hexagonal MnPtGa (P6_3/mmc)
functional: DFT-PBEsol
ρ(300 K): 13 uOhm cm

FePd2 (I4/mmm)
functional: DFT-PBEsol
ρ(300 K): 2 uOhm cm

molybdenum hemicarbide (Pbcn)
functional: DFT (r2SCAN)
ρ(300 K): 34 uOhm cm
measured: resistivity = 71 μΩ cm (orthorhombic)

SmAuSb2 (P4/nmm)
functional: DFT (r2SCAN)
ρ(300 K): 28 uOhm cm

Ba2Ga7Sn (P-4m2)
functional: PBEsol with spin–orbit coupling
ρ(300 K): 19 uOhm cm

BaPtSb (P-6m2)
functional: DFT (r2SCAN)
ρ(300 K): 43 uOhm cm

CsCl-type PdCu
functional: DFT (r2SCAN)
ρ(300 K): 4 uOhm cm
measured: resistivity = 5.48 μΩ cm (polycrystal, 295 K, resistometry)

SrRh2Ge2 (I4/mmm)
functional: DFT (r2SCAN)
ρ(300 K): 15 uOhm cm

Ta3AlC2 MAX phase
functional: DFT (r2SCAN)
ρ(300 K): 26 uOhm cm

ZnTi4N3 (P6_3/mmc)
functional: DFT (r2SCAN)
ρ(300 K): 67 uOhm cm

Zr2N (I4_1/amd)
functional: DFT (r2SCAN)
ρ(300 K): 46 uOhm cm

NiRu3Al4 (Pmmm)
functional: DFT (r2SCAN)
ρ(300 K): 9 uOhm cm